Computed values

MS-PBEl predicts that trigonal Co2AlSi2 [P-3m1, #164] has a density of states within about 0.2 eV of the Fermi level of 0.293 states/eV per atom.
BEEF-vdW gives WMoS2Se2 [P-6m2] a shear modulus (Hill average) of 24.27 GPa, a Young's modulus (Hill average) of 59.46 GPa, an elastic constant C11 of 184.0 GPa, an elastic constant C12 of 40.95 GPa and an elastic constant C13 of 4.14 GPa.
r²SCAN predicts that tetragonal In2GaAl2P5 [I-4m2, #119] (shear strain of +2.25% between the [110] and [001] directions) has an energy relative to the unstrained cell of 2.018 meV/atom and a shear stress of 1.281 GPa.
r²SCAN predicts that monoclinic Ca5B3O9F [Cm, #8] (external pressure of 4 GPa) has a volume of 12.1 Å³/atom. In experiments on Ca5B3O9F (Cm) at ambient pressure, the volume is 12.59 Å³/atom (diffraction).